Computed values

Compound  Space group  System  Theory  Remark  Result  lab value
Ta₃WRu₂  -  slab cut parallel to the (101) plane, parent-cubic {310} orientation, thickness of about 9 Å, with replacement of the outermost ruthenium by platinum  N12  -  average DOS within approximately ±0.2 eV of the Fermi level 0.858 states/eV per atom  -
tetragonal WCo₂Al  P4/mmm  (110) surface, 3.8-Å-thick slab  PBEsol+DMFT  -  highest long-lived on-site d-electron moment in the paramagnetic (PM) phase 0.347 μB; maximum instantaneous local moment of a d shell 1.463 μB; effective mass enhancement 1.433  -
monoclinic Mn₂Pd₆Ag  C2/m  (100) surface, 4.1-Å-thick slab  PBEsol  not the ground state  calculated bandgap 0.00 eV  -
monoclinic Mn₂Fe  C2/m  (100) surface, 8.6-Å-thick slab  MACE-MPA-0 (machine-learned potential)  -  surface energy σ 2.72 J/m²  -
hexagonal Ta₂Nb₄CN₅  P6̄m2  -  HSE06  -  average DOS within approximately ±0.4 eV of the Fermi level 0.220 states/eV per atom  -
wolframite-type NiMoO₄  -  Fe_Mo, on 1 of 4 sublattice sites  r2SCAN  not the ground state  calculated widest gap in the density of states around EF 0.274 eV; calculated E_gap (HOMO-LUMO) 0.048 eV  undoped NiMoO4 (P2/c): band gap = 1.7 eV (polycrystal, 295 K, optical reflectance edge)
tetragonal TaRuCu  I4mm  Mn_Ru, on 1 of 9 sublattice sites  HSE12s  -  average DOS within approximately ±0.4 eV of the Fermi level 0.138 states/eV per atom  -
trigonal Pt₂NiCu₉  P3̄m1  Pd_Pt, on 1 of 6 sublattice sites  PBEsol  -  average DOS within approximately ±0.4 eV of the Fermi level 0.584 states/eV per atom  -
Ba2TiSe4  -  (100) film, about 7 Å thick (on the ordered crystal's own axes), with S for the outermost Se  r2SCAN  doubtful: the smearing may have much effect on the result  EA 4.04 eV  -
HgSiO3  R-3c  -  LDA  -  calculated bandgap 1.19 eV  -
HfTiSe2Te2  P-3m1  neutral Te vacancy, 54-atom cell, from the pure elements  optB86b-vdW  doubtful: it includes the strain energy of another functional's geometry  E_form 2.81 eV  -
VPt5Ni6  Immm  -  PET-OMat-S (machine-learned potential)  -  formation energy from the elements -0.18 eV per atom  -